First-principles data

| Formula | Space group | System | Theory | Remark | Result | lab value |
|---|---|---|---|---|---|---|
| MgHg2Zn2Te5 | C222_1 | - | AK13 | - | hole mass (harmonic mean over directions) 0.328 m_e | - |
| CsUF6 | R-3 | - | SevenNet-0 (machine-learned potential) | - | bulk modulus 17 GPa | - |
| CuZr | R-3m | - | PET-MAD-S 1.6 (machine-learned potential) | doubtful: it relaxed to a cell whose proportions differ from the given one's by over 8% | volume 18.0 Å³ per atom | - |
| NbIr2Co | Cmcm | - | PET-OMat-S (machine-learned potential) | - | shear modulus (Hill average) 135.5 GPa; Young's modulus (Hill average) 348.0 GPa; Poisson's ratio (Hill average) 0.284; longitudinal speed of sound in a polycrystal 5.360 km/s; transverse speed of sound in a polycrystal 2.944 km/s; elastic Debye temperature 403.2 K | - |
| Hf4CoP | P4/mcc | on the lattice of Nb4CoP | optB88-vdW | - | density of states within about 0.4 eV of the Fermi level 0.849 states/eV per atom | - |
| CO2 | R-3m | under 1 GPa pressure | LDA | - | volume 11.3 Å³ per atom | CO2 (Pa-3) at ambient pressure: volume = 14.82 Å³/atom (150 K, diffraction) |
| NbCu7 | Fm-3m | - | HISS | - | net magnetic moment 0.33 μB per atom | - |
| NbMn4Co | F-43m | - | PBEsol+DMFT | - | largest lasting moment of a d shell in the paramagnet 0.452 μB; largest instantaneous moment of a d shell 2.037 μB; mass enhancement of the quasiparticles 1.641 | - |
| LuPb | I4_1/amd | in the UPb lattice | HSE06 | - | density of states within about 0.2 eV of the Fermi level 0.254 states/eV per atom; mean Fermi velocity 5.699 10⁵ m/s | - |
| Zr5MoCu2 | I4/mmm | - | EAM (force field) | doubtful: it relaxed to a cell whose proportions differ from the given one's by over 8%; without LO-TO splitting | highest zone-center phonon frequency 233 cm⁻¹ | - |
| Cd5SSeTe3 | R3m | R3m ordered phase, 7% dissimilar pairs | Stillinger-Weber (force field) | - | energy relative to the R3m order with 14% unlike pairs 0.090 meV/atom | - |
| SnS2 | Fd-3m | - | DD-r2SCANH | - | calculated smallest direct gap 2.520 eV | SnS2 (P-3m1): smallest direct gap = 2.88 eV (optical measurement) |